First-principles data

| Crystal | Space group | Functional | Result | experiment |
|---|---|---|---|---|
| Pd3CsS4 | P6/mmm, no. 191 | DFT (r2SCAN) | largest local moment 0.17 Bohr magnetons; saturation magnetic polarisation Js 0.05 T; absolute value of the spin polarization at EF 92 %; ferromagnetic stabilization energy relative to the lowest competing magnetic order 2 meV per magnetic atom | - |
| FeO2H | Pnnm, no. 58 | DFT (r2SCAN) | V/N 7.9 Å³/atom | FeO2H (Cmc21): volume 9.31 Å³/atom (diffraction) |